Simulation summary

According to r²SCAN, weissbergite (TlSbS$_2$) in P$\bar{1}$ has an average volume per atom of 27.9 Å^3/atom. Experiment gives it a volume of 26.66 Å³/atom (diffraction).
At the PBEsol, at 300 K with vibrations, on the crystal relaxed again in that level, cobalt oxide (Co$_3$O$_4$) in Fd$\bar{3}$m shows an average volume per atom of 9.2 Å^3/atom. When Co3O4 (Fd-3m) is measured, the volume is 9.43 Å³/atom (296 K, diffraction).
At the HSE level, Hg3Se2Br2 in C2/m shows an average volume per atom of 31.8 Å^3/atom. In experiments on Hg3Se2Br2 (C2/m), the volume is 28.79 Å³/atom (diffraction).
At the r²SCAN+D3 level, Heusler Co$_2$MnSi in Fm$\bar{3}$m shows an average volume per atom of 10.7 Å^3/atom. As measured, it has a volume of 11.09 Å³/atom (diffraction).
At the vdW-DF-cx level, cubic NiS$_2$ shows an average volume per atom of 14.3 Å^3/atom. When it is measured, the volume is 15.32 Å³/atom (295 K, diffraction).
According to revPBE, MnGeP$_2$ in I$\bar{4}$2d has an average volume per atom of 20.9 Å^3/atom.
At the r²SCAN+D3 level, Cs$_2$W$_3$O$_9$(TeO$_3$) in P6$_3$ shows an average volume per atom of 16.0 Å^3/atom. When it is measured, the volume is 16.03 Å³/atom (296 K, diffraction).
At the r²SCAN-L level, CaMg$_2$ intermetallic in P6$_3$/mmc shows an average volume per atom of 27.3 Å^3/atom. Experiment gives CaMg2 (P63/mmc) a volume of 28.74 Å³/atom (293 K, diffraction).
At the vdW-DF3-opt2 level, orthorhombic NdGaO$_3$ shows an average volume per atom of 11.7 Å^3/atom. Experiment gives it a volume of 11.44 Å³/atom (diffraction).
According to LAK, Mn5Si3-type Zr$_5$Si$_3$ has an average volume per atom of 19.8 Å^3/atom. As measured, Zr5Si3 (P63/mcm) has a volume of 18.71 Å³/atom (diffraction).
At the GGA-PBEsol level, CuBa2TeO6 in #12 shows an average volume per atom of 14.1 Å^3/atom. Measurements on CuBa2TeO6 (I4/m) find a volume of 13.50 Å³/atom (diffraction).
According to OFR2, Ga4SnS7 in Pc has an average volume per atom of 23.0 Å^3/atom. Experiment gives it a volume of 22.91 Å³/atom (293 K, diffraction).
According to B3LYP, LiSrAlF6 in P-31c has an average volume per atom of 13.1 Å^3/atom.
According to AM05, Be$_3$Al$_2$Si$_6$O$_{18}$ beryl has an average volume per atom of 11.8 Å^3/atom. In experiments on it, the volume is 11.63 Å³/atom (diffraction).
According to PET-OMATPES (a learned potential that was trained on r²SCAN), at its own relaxed structure and not DFT's, CdI2-type TiCl$_2$ has an average volume per atom of 22.8 Å^3/atom.
At the HSE level, B2 RuGa in Pm$\bar{3}$m shows an average volume per atom of 13.4 Å^3/atom. Experiment gives it a volume of 13.64 Å³/atom (diffraction).
At the vdW-DF-cx level, RhGe in Pnma shows an average volume per atom of 14.9 Å^3/atom. In experiments on RhGe (Pnma), the volume is 15.01 Å³/atom (diffraction).
According to AM05, CdI2-type TiTe$_2$ has an average volume per atom of 25.8 Å^3/atom. Experimentally, it has a volume of 26.76 Å³/atom (diffraction).
According to LAK, LaPt intermetallic in Cmcm has an average volume per atom of 27.0 Å^3/atom.
At the RPBE level, cesium holmium zinc telluride (CsHoZnTe$_3$) in Cmcm shows an average volume per atom of 40.1 Å^3/atom. Measurements on CsHoZnTe3 (Cmcm) find a volume of 35.31 Å³/atom (153 K, diffraction).
At the RPBE level, 1T-TiS2 in P-3m1 (remark: it relaxed far from the starting structure) shows an average volume per atom of 26.6 Å^3/atom. Measurements on it find a volume of 18.96 Å³/atom (diffraction).
At the HSEsol level, Li$_2$SiO$_3$ in Cmc2$_1$ shows an average volume per atom of 9.6 Å^3/atom. In the lab, it shows a volume of 9.84 Å³/atom (diffraction).
According to PET-MAD (a learned potential that was trained on r²SCAN), at its own relaxed structure and not DFT's, B1 LiH has an average volume per atom of 8.0 Å^3/atom. In the lab, LiH (Fm-3m) shows a volume of 8.16 Å³/atom (diffraction).
According to LAK, zinc-blende GaP has an average volume per atom of 21.0 Å^3/atom. In experiments on it, the volume is 20.24 Å³/atom (diffraction).